Calculated properties

We ran HSE06 on Al substituting for Cd in Mg2CdZnSe4 [P3m1] (1 in 4) and found that its calculated largest energy gap near the Fermi level is 2.342 eV and its calculated gap between the highest occupied and lowest unoccupied levels is 0.000 eV.
We ran PBEsol on SnCdBeSiP4 [I-4, no. 82] and found that its c33 is 124.3 GPa, its c44 is 54.90 GPa, its maximum phonon frequency at Γ (simulation cell) is 513.1 cm-1, its ΔE_mix vs. I-4 BeCdSn2P4 and I-4 BeCdSi2P4 is 28.56 meV atom⁻¹, its ν (Hill average) is 0.271 and its longitudinal wave speed c_L in a polycrystal is 5.840 km s⁻¹.
We ran SCAN on AlCuPt2 [P4/mmm, no. 123] and found that its calculated energy band gap is 0.0 eV.
When Mo3Ni2O8 [P6_3mc, no. 186] is calculated with HSE06, the calculated largest energy gap near the Fermi level is 2.798 eV, the calculated gap between the highest occupied and lowest unoccupied levels is 2.798 eV and the maximum local spin moment is 1.750 μ_B. In experiments on it, the band gap is 1.7 eV (polar hexagonal A2Mo3O8 (kamiokite type), single crystal, optical transmittance) and the ordered moment is 1.1 μB (hexagonal, polar honeycomb M2Mo3O8 type, single crystal, for Ni, 2 K, single-crystal neutron diffraction).
When a Ga-for-W substitution (site 1 of 2) in γ-tungsten trioxide (on 1 of 8 sublattice sites) is calculated with PBEsol, the substitutional energy is 8.0 eV.
We ran r²SCAN+rVV10 on the (010) surface of V5Cu [Cmmm] (18.0 Å film) and found that its work function Φ is 4.9 eV.
When neutral interstitial Sn in TaSnTiS6 [Cm, no. 8] (cell size N_atoms = 27) is calculated with r²SCAN+D3(BJ), the greatest distance moved by any host atom is 0.646 Å.
When Nb substituting for Ga in chalcopyrite AgGaS2 [I-42d] (1 in 8) is calculated with r²SCAN0, the calculated gap between the highest occupied and lowest unoccupied levels is 2.098 eV, the net magnetic moment of the simulation cell (spin only) is 2 μ_B and the maximum local spin moment is 1.290 μ_B.
We ran HSE06 on Lu3BiO3 [C2/m] and found that its calculated largest energy gap near the Fermi level is 0.529 eV and its calculated gap between the highest occupied and lowest unoccupied levels is 0.529 eV.
When an I-for-Cl substitution in AuCl (gold(I) chloride) [I4_1/amd, no. 141] (with 6.25% iodine) is calculated with HSE06, the lattice constant a is 7.189 Å, the c-axis length is 9.098 Å, the doped-site bond distance d_avg, averaged over the 2 nearest neighbours is 2.546 Å and the relative change in mean atomic volume is 2.749 %.
When Cu3Al [Pmmn] is calculated with r2SCAN, the lattice constant a is 4.190 Å, the unit-cell parameter b is 5.105 Å and the c-axis length is 4.504 Å.
When a neutral S vacancy (3-fold site) in Ti4PdS8 [I-4m2] (26-atom cell, from the pure elements) is calculated with PBEsol, the E_form is 2.1 eV.
When a Ru-for-Nb substitution in A15 triniobium aluminide (on 1 of 24 sublattice sites) is calculated with PBEsol, the electronic DOS in a window of about ±0.4 eV centered on the Fermi energy is 1.159 states/eV per atom.
When YHOSe(100) surface [P2_1/m, no. 11] (slab thickness = 10.3 Å) is calculated with HSE06, the electron affinity (EA) is 2.5 eV.
When Hf3ZrMo2Ge4 [Amm2] is calculated with PET-OMat-S (machine-learned potential), the VRH shear modulus G is 94.08 GPa, the aggregate Young's modulus Y (VRH) is 234.4 GPa, the maximum phonon frequency at Γ (simulation cell) is 281.4 cm-1, the ΔE_mix vs. P4/mbm Hf2MoGe2 and P4/mbm Zr2MoGe2 is 1.097 meV atom⁻¹, the ν (Hill average) is 0.246 and the longitudinal wave speed c_L in a polycrystal is 5.176 km s⁻¹.
We ran r2SCAN on Al2GaIn3Mn6 [Cm, no. 8] and found that its electronic DOS in a window of about ±0.4 eV centered on the Fermi energy is 0.576 states/eV per atom, its spin polarisation in the vicinity of the Fermi level is -46.31 %, its maximum local spin moment is 3.650 μ_B and its ΔE_mix vs. Cmmm Mn3Ga2Al and Cmmm Mn3In2Al is 22.33 meV atom⁻¹.
When AlZnCuNi(110) surface [F-43m, no. 216] (slab thickness = 6.1 Å) is calculated with PET-OMat-S (machine-learned potential), the specific surface energy is 1.3 J/m2.
When KH2NiPO5 [Pmn21] is calculated with HSE06, the mean atomic volume is 11 Å³/atom.
We ran LDA on MgCdHgTe3 [Cm] and found that its calculated direct gap E_g,dir is 0.469 eV.
When In3BAs2Sb2(010) surface [Cm, no. 8] (slab thickness = 6.3 Å) is calculated with PBEsol (remark: doubtful: the gap is so narrow that the bands may be crossed or inverted), the calculated energy band gap is 0.1 eV.
We ran r2SCAN on ordered Mg0.5Hg0.5GeAs2 [C2, no. 5] and found that its mean atomic volume is 25 Å³/atom.
We ran r²SCAN+rVV10 on a Cr-for-Ge substitution in Ge2As2Te5 [P-3m1, no. 164] (on 1 of 8 sublattice sites) and found that its lattice constant a is 4.102 Å, its c-axis length is 16.75 Å, its doped-site bond distance d_avg, averaged over the 6 nearest neighbours is 2.833 Å and its relative change in mean atomic volume is -1.064 %.
When an In-for-Si substitution in MgSr2BaSi2O8 [P-3m1, no. 164] (on 1 of 6 sublattice sites) is calculated with r2SCAN, the net magnetic moment of the simulation cell (spin only) is 1 μ_B and the maximum local spin moment is 0.520 μ_B.
When Si4C3Sn(11-20) surface [R3m, no. 160] (slab thickness = 6.6 Å) is calculated with PBEsol, the work function Φ is 4.7 eV.